DFT results

KAgFeO2 in Cccm by PBE+U → average volume per atom 17.1 Å³ per atom
MgCd3 in P-6m2 by PET-OMat-S (machine-learned potential) → average volume per atom 22.3 Å³ per atom; vs measured: MgCd3 (P63/mmc): volume 21.22 Å³/atom (diffraction)
monoclinic ordered Sn0.5Ge0.5O2 in P2_1/c, #14, biaxially strained by +1% in the (001) plane by GGA-PBE → average volume per atom 11.3 Å³ per atom
orthorhombic SnSrRb2IBr5 in Pmmm, #47 by GGA-PBEsol → average volume per atom 41.3 Å³ per atom
TaAl5 in R-3c by PET-OMat-S (machine-learned potential) → average volume per atom 16.4 Å³ per atom
ZnGeN2 in P3m1 by LDA → average volume per atom 11.2 Å³ per atom; vs measured: ZnGeN2 (Pna21): volume 11.40 Å³/atom (diffraction)
trigonal ordered ZnSe0.5Te0.5 in P3m1, #156 by MACE-MPA-0 (machine-learned potential) → average volume per atom 26.7 Å³ per atom
orthorhombic Cu3CSe in Amm2, #38, under uniaxial strain of +0.8% in the [010] direction by GGA-PBE → average volume per atom 13.1 Å³ per atom